Calculated properties

| compound | space group | system | theory | calculated electronic band gap [eV] | lab value |
|---|---|---|---|---|---|
| tetragonal sodium lanthanum titanate | P4/mmm, no. 123 | [010] axis strained uniaxially by -2.4% | PBEsol | 1.98 | - |
| hexagonal TiSiC2 | P63mc, no. 186 | +1% (0001) biaxial strain | HSE06 | 1.88 | - |
| cubic strontium stannate | Pm-3m, no. 221 | - | revPBE | 1.16 | SrSnO3 (Pnma): band gap 4.1 eV |
| tetragonal AuPtFe6 | P4/mmm, no. 123 | - | vdW-DF-cx | 0.00 | - |
| FeP2 | Pnnm | on the lattice of FeAs2 | PBEsol | 0.24 | unstrained FeP2 (C18, Pnnm): band gap 0.4 eV |
| trigonal Zn2HgSeTe2 | P3m1, no. 156 | -2.4% (0001) biaxial strain | PBE+D3 | 0.00 | - |
| cubic ordered BaZr0.5Ti0.5O3 | Fm-3m, no. 225 | Fm-3m starting geometry | HSE06 | 3.86 | BaZr0.5Ti0.5O3 (alloy, Pm-3m): band gap 3.3 eV (diffuse reflectance) |
| tetragonal lithium fluoride | I4/mmm, no. 139 | - | HSE06@PBE | 9.07 | LiF (rock-salt, Fm-3m): band gap 14.0 eV (approximate) |
| Sr5As3H | P63/mcm | - | PBEsol | 0.57 | - |
| hexagonal CdGeAs4C2 | P-6m2, no. 187 | - | PBE | 0.00 | - |
| orthorhombic Ga2SnO4 | Ama2, no. 40 | - | PBE | 2.99 | - |
| alpha-V2O5 | Pmmn | - | r2SCANh | 2.84 | optical gap 2.3 eV (orthorhombic layered (Pmmn), single crystal, 300 K, transmission EELS) |